Calculated properties

Task: estimate the DSH result for CaSO in Imm2, orthorhombic.
Answer: calculated bandgap 3.91 eV

Task: estimate the MACE-MPA-0 (machine-learned potential) result for Co2PdSiO4 in Fmm2, orthorhombic (-1.5% (001) biaxial strain).
Answer: V/N 12.1 Å³ per atom

Task: estimate the MACE-MPA-0 (machine-learned potential) result for Cu3AsS3Se in Cm, monoclinic.
Answer: Hill shear modulus 21.48 GPa, E_Hill 57.55 GPa, Poisson's ratio (Hill) 0.340, longitudinal sound velocity v_l (polycrystalline) 4.334 km s⁻¹, transverse sound velocity v_t of the polycrystalline aggregate 2.135 km s⁻¹ and Θ_D (elastic) 265.6 K

Q: What does evGW0@PBEsol give for CO2 in Pa-3, cubic (pressure: 6 GPa)?
A: The calculated minimum direct band gap is 11.10 eV.

Task: estimate the HSE06+D3 result for Kr in Fm-3m, cubic (pressure: 4 GPa).
Answer: calculated minimum direct band gap 9.012 eV, hole effective mass (harmonic mean over directions) 1.167 mₑ, Hill shear modulus 7.40 GPa, E_Hill 19.79 GPa, c11 25.13 GPa and c12 17.79 GPa
Experiment gives Kr (solid, Fm-3m) at ambient pressure a band gap of 11.6 eV (single crystal).

Task: estimate the PET-OMat-S (machine-learned potential) result for ordered Mg0.5Zn0.5O in Cm, monoclinic (+1.6% (001) biaxial strain).
Answer: V/N 12.5 Å³ per atom

Task: estimate the PET-OMAD-S (machine-learned potential) result for La2Zr2O7 pyrochlore (pressure: 6 GPa).
Answer: V/N 13.9 Å³ per atom
Experimentally, La2Zr2O7 (Fd-3m) at ambient pressure has a volume of 14.26 Å³/atom (diffraction).

Q: What does DFT (PBEsol) give for TlInCdGeTe4 in I222?
A: The V/N is 29.6 Å³ per atom.

Task: estimate the PBEsol+DMFT result for Y3NiCd2 in P-3m1, trigonal (in the unit cell of Y3PtCd2).
Answer: calculated bandgap 0.00 eV

Q: What does r2SCAN meta-GGA give for YCuSi in P6_3/mmc, hexagonal?
A: The V/N is 18.6 Å³ per atom.
In the lab, it shows a volume of 18.49 Å³/atom (diffraction).

Task: estimate the MACE-MPA-0 (machine-learned potential) result for MnCoNi2 in Pmmm, orthorhombic (-1.5% (001) biaxial strain).
Answer: strain energy E_s 6.236 meV atom⁻¹ and average in-plane stress (σ_xx + σ_yy)/2 (tensile > 0) -5.855 GPa

Task: estimate the MS-B86bl result for PuRh3 in Pm-3m, cubic (+3% equibiaxial strain in (110), other strain components zero).
Answer: mean density of states in a window of roughly ±0.2 eV centred on E_F 4.692 states/eV per atom, average electron speed at the Fermi level 0.927 10⁵ m/s, strain energy E_s 43.36 meV atom⁻¹ and average in-plane stress (σ_xx + σ_yy)/2 (tensile > 0) 13.39 GPa

Q: What does r2SCAN meta-GGA give for Zr3B2 in P4/mbm, tetragonal?
A: The mean density of states in a window of roughly ±0.2 eV centred on E_F is 1.012 states/eV per atom, the Hill shear modulus is 76.96 GPa, the E_Hill is 196.9 GPa, the c11 is 256.5 GPa, the c12 is 93.91 GPa and the c13 is 105.5 GPa.

Task: estimate the AM05 result for Hf3Zr2C4N in R3m (remark: doubtful: it includes the strain energy of another functional's geometry).
Answer: E_form -1.24 eV per atom

Q: What does r2SCAN meta-GGA give for FeAg2Cu3Sn6 in P3m1, trigonal?
A: The mean density of states in a window of roughly ±0.4 eV centred on E_F is 0.418 states/eV per atom, the spin polarization near the Fermi level is -16.49 % and the largest atomic spin magnetic moment is 2.618 μ_B.

Task: estimate the PBEsol+SOC result for B2 MnPd in Pm-3m, cubic (-2.4% (001) biaxial strain) (remark: not the ground state).
Answer: mean density of states in a window of roughly ±0.2 eV centred on E_F 0.529 states/eV per atom, largest atomic spin magnetic moment 3.887 μ_B and max. abs. orbital moment on a single atom 0.031 μ_B
In experiments on unstrained MnPd (P4/mmm), the ordered moment is 4.4 μB (for Mn, neutron diffraction).

Task: estimate the DFT (PBEsol) result for ordered Hf1.5Zr1.5N in R32, rhombohedral.
Answer: V/N 17.3 Å³ per atom

Task: estimate the DFT (PBEsol) result for CrPt5 in Pm, monoclinic (under uniaxial strain of +2.4% in the [010] direction, other dimensions fixed).
Answer: mean density of states in a window of roughly ±0.4 eV centred on E_F 1.262 states/eV per atom, largest atomic spin magnetic moment 2.574 μ_B, strain energy E_s 9.544 meV atom⁻¹ and uniaxial stress σ (positive in tension) 8.254 GPa

Task: estimate the MACE-MPA-0 (machine-learned potential) result for TiZnSn in P63/mmc.
Answer: E_form -0.10 eV per atom

Task: estimate the DFT (PBEsol) result for Fe2Co3Cu3 in P-4m2 (+2% uniaxial strain along [110], other dimensions held).
Answer: net magnetic moment μ 1.27 μB per atom

Task: estimate the PET-OMat-S (machine-learned potential) result for Ta2CoB2 in Immm, orthorhombic.
Answer: V/N 11.1 Å³ per atom

Q: What does PET-OMat-S (machine-learned potential) give for Ag2CdSnSe3Te in Ama2, orthorhombic?
A: The Hill shear modulus is 11.13 GPa, the E_Hill is 30.53 GPa, the Γ-point frequency of the computational cell's topmost phonon branch is 196.1 1/cm, the energy relative to the ordered Cm structure is 39.63 meV atom⁻¹, the Poisson's ratio (Hill) is 0.372 and the longitudinal sound velocity v_l (polycrystalline) is 3.142 km s⁻¹.

Task: estimate the HSE06 hybrid DFT result for Sn2Te in P6_3/mmc, hexagonal.
Answer: calculated bandgap 0.00 eV

Task: estimate the r²SCAN+D3(BJ) result for CdAl2SnO6 in P-3m1, trigonal (-1% (0001) biaxial strain).
Answer: strain perpendicular to the (0001) plane 2.238 %